Calculated properties

compound; space group; case; measured; method; remark; result
tetragonal TiCu2Rb2S4; P4_2/mcm, no. 132; -; volume 22.95 Å³/atom (153 K, diffraction); RPBE; -; volume 25.3 Å^3/atom
L12 Ni3Fe; -; -; -; r²SCAN; -; cohesive energy (E_c) 4.79 eV/atom
cubic cadmium difluoride; -; -; volume 13.03 Å³/atom (diffraction); r2SCAN+D3; -; volume 12.9 Å^3/atom
marcasite-type ruthenium diarsenide; Pnnm, no. 58; -; volume 16.61 Å³/atom (diffraction); vdW-DF2; -; volume 19.1 Å^3/atom
LiF; Fm-3m; -; shear modulus 48.46 GPa (rock salt, 297 K, adiabatic, Hill average from single-crystal constants, resonance), Young's modulus 110 GPa, Poisson's ratio 0.225, C11 112 GPa (cubic, single crystal, 298 K), C12 42 GPa (300 K); vdW-DF3-opt2; -; "shear modulus (isotropic average) 53.8 GPa; polycrystalline elastic modulus E 130 GPa; effective isotropic Poisson ratio 0.204; elastic constant C11 129 GPa; elastic constant C12 45.1 GPa; elastic constant C13 45.1 GPa"
FeOCl; Pmmn; -; volume 16.47 Å³/atom (diffraction); r²SCAN; -; volume 16.9 Å^3/atom
KPb2Cl5; P21/c; -; -; vdW-DF2; without LO-TO splitting; ω_max(Γ) 204 1/cm
triclinic niobium(V) bromide; P-1, no. 2; -; NbBr5 (monoclinic): formation enthalpy -556 kJ/mol, or -0.96 eV/atom (298 K); HSEsol; -; heat of formation -0.97 eV/atom
Mn2Sc Laves phase; -; -; -; PBE; -; heat of formation -0.13 eV/atom
trigonal ZnMn2As2; P-3m1, no. 164; -; volume 19.13 Å³/atom (diffraction); r2SCANh; -; volume 20.0 Å^3/atom
orthorhombic ZnTmCsTe3; Cmcm, no. 63; after r2SCAN+rVV10 structural relaxation; -; mBJ; 4f levels left out; computed lowest direct bandgap 2.13 eV
fcc strontium; -; -; -; PBEsol; -; magnetic moment 0.00 Bohr magnetons per atom
tetragonal AgHf; P4/nmm, no. 129; -; -; r²SCAN; -; heat of formation -0.11 eV/atom
corundum-type Ta2Mg4O9; P-3c1, no. 165; -; volume 10.82 Å³/atom (diffraction); r2SCANh; -; volume 10.7 Å^3/atom
Li(H2SeO3)(HSeO3); Pc; -; volume 10.82 Å³/atom (diffraction); PBE; -; volume 11.9 Å^3/atom
manganocolumbite (manganese(II) niobate); -; -; -; r2SCAN+D3; D3 may have made this false; heat of formation -2.78 eV/atom